Computed values

[GGA-PBEsol] Mg₄Zn₃O₇ in R3m, (0001) biaxial strain, ε = -0.5%: a-axis lattice constant = 2.985 Å, c-axis lattice parameter = 51.43 Å, crystal density = 5.089 g/cc, mean nearest-neighbor separation = 2.106 Å, shortest center-to-vertex distance in the O coordination polyhedron = 2.092 Å, longest O–neighbour distance in the first coordination sphere = 2.135 Å
[DFT-LDA] TaSbO₅ in Pm, (100) biaxial strain, ε = -0.8%: volume per atom = 13.4 Å³/atom
[HSE06@PBE] SiWO₅ in I4mm, at a pressure of 3 GPa: calculated minimum direct band gap = 3.522 eV
[GGA-PBE] CdZnO2 in P-4m2: formation energy from the elements = -1.18 eV/atom
[DFT-LDA] Pt₃Ge in C2/m, at a pressure of 6 GPa (remark: doubtful): DOS near EF (about ±0.2 eV) = 0.226 states/eV per atom
[SevenNet-0 (machine-learned potential)] Y₂GeSiO₇ in Cm, +3% uniaxial deformation along [001], cell otherwise fixed: total energy per atom referenced to zero strain = 6.668 meV/atom, uniaxial stress (tension positive) = 5.056 GPa
[GGA-PBE] lanthanum oxide chloride, two-dimensional crystal: in-plane ⟨Y2D⟩ = 89.21 N/m
[GGA-PBE] PtNiGeSi in Pm: volume per atom = 14.5 Å³/atom
[PET-OMat-S (machine-learned potential)] Mn₃PtCu₂Sb₃ in P3m1: volume per atom = 19.5 Å³/atom
[GGA-PBE] silicon(IV) oxide in Pna2₁: formation energy from the elements = -2.81 eV/atom [observed: SiO2 (low-temperature quartz, P3121): formation enthalpy -911.5 kJ/mol (298 K)]
[r2SCAN+SOC] iridium(IV) oxide in P4₂/mnm, uniaxial [110] strain of -2%: volume per atom = 10.5 Å³/atom [observed: unstrained IrO2 (P42/mnm): volume 10.68 Å³/atom (diffraction)]
[DFT-LDA] Hf₂TaTiO₈ in Pmm2: maximum spin magnetic moment on a single atom = 0.438 μB